Within DFT-PBEsol, Y₄Ru₃In [P4/mmm, tetragonal] is found to have a calculated band gap of 0.0 eV.

Within DFT-HSE06, La₂AgAl₇ [P4̄m2, tetragonal] is found to have a calculated band gap of 0.0 eV.

Mg₂SnSe₄ [I4̄2m, tetragonal] was studied in DFT-HSE06, where its calculated band gap equals 2.7 eV.

Within DFT-r2SCAN, KLiZnO2 [P3m1] is found to have a calculated band gap of 2.4 eV.

Within DFT-PBEsol, YAg₂GaSi [Cmcm, orthorhombic] is found to have a calculated band gap of 0.0 eV.

Sn₂PtS₃Se₃ [P3m1, trigonal] was studied in HSE06+D3(BJ), where its calculated band gap equals 0.8 eV.

InGa₅As₆ [P3m1, trigonal] was studied in r²SCANh, where its calculated band gap equals 1.0 eV.

CsY₂TlSe₄ [P6̄m2, hexagonal] (under uniaxial strain of -1% in the [0001] direction) was studied in DFT-r2SCAN, where its calculated band gap equals 1.9 eV.

Al3As2Bi [P3m1] was studied in DFT-r2SCAN, where its calculated band gap equals 0.4 eV.

Within r²SCAN+D3(BJ), β-GaS (under uniaxial strain of +2% in the [112̄0] direction) is found to have a calculated band gap of 1.7 eV. Measurements on unstrained GaS (P63/mmc) find a band gap of 2.5 eV.

Within HSE06+D3, 4H-SnS2 [P63mc] (+1.8% shear strain between [0001] and [1-100]) is found to have a calculated band gap of 2.4 eV. Experimentally, unstrained SnS2 (4-layer polytype, P63mc) has a band gap of 2.22 eV (optical absorption).

Ca₄P₂IBr [P2/m, monoclinic] was studied in PBEsol+SOC, where its calculated band gap equals 1.4 eV.

Within DFT-HSE06, ordered Si₀.₇₅Ge₀.₂₅O₂ [C2, monoclinic] is found to have a calculated band gap of 6.7 eV.

Within DFT-HSE06, alpha-quartz SiO2 [P3221] (at 4 GPa) is found to have a calculated band gap of 8.1 eV. In the lab, SiO2 (hexagonal, P3121) at ambient pressure shows a band gap of 8.9 eV (direct).

CuScO₂ [Pna2₁, orthorhombic] was studied in DFT-r2SCAN, where its calculated band gap equals 1.7 eV. When CuScO2 (phase not stated) is measured, the optical gap is 3.3 eV.

MgZnSSe [R3m, rhombohedral] was studied in optB86b-vdW+U, where its calculated band gap equals 2.1 eV.

Within evGW@r²SCAN, HP-Bi₂O₃ (biaxially strained by +1.6% in the (0001) plane) is found to have a calculated band gap of 2.6 eV. When unstrained Bi2O3 (tetragonal) is measured, the band gap is 2.78 eV.

Within PBE0, In₇P₂As₂Sb₃ [R3m, rhombohedral] is found to have a calculated band gap of 0.4 eV.

In₅PAsSb₃ [Imm2, orthorhombic] (at p = 1 GPa) was studied in OFR2, where its calculated band gap equals 0.0 eV.

Within HSE12, CdTi [P-6m2] is found to have a calculated band gap of 0.0 eV.

Within TPSSh, Cu₂HgSiSeS₂Te [Cm, monoclinic] (under uniaxial strain of -1% in the [100] direction) is found to have a calculated band gap of 1.0 eV.

ordered In₀.₈Al₀.₂P [I4̄m2, tetragonal] was studied in evGW@r²SCAN, where its calculated band gap equals 1.8 eV. Experiment gives In0.8Al0.2P (P63mc) a band gap of 1.8 eV (nanostructure, 300 K, broad cathodoluminescence peak assigned to the shell).

Sr3Ga2SnSi [Imm2] was studied in vdW-DF3-opt2, where its calculated band gap equals 0.0 eV.

Within sX-LDA, IrPt₂Al₂ [P3̄m1, trigonal] (at p = 10 GPa) is found to have a calculated band gap of 0.0 eV.